Calculated properties

When LaGe (Pnma) is measured, a = 8.488, b = 4.128, c = 6.122 Å (on the paper's own axes). With r²SCAN, we obtain for orthorhombic LaGe [Pnma] a cell parameter a of 8.533 Å, a b-axis length of 4.136 Å and a lattice parameter c of 6.124 Å.

With PBEsol, we obtain for the (010) surface of CdZn2S3 [Cc] (5.9 Å film) a surface energy of 0.5 J/m2.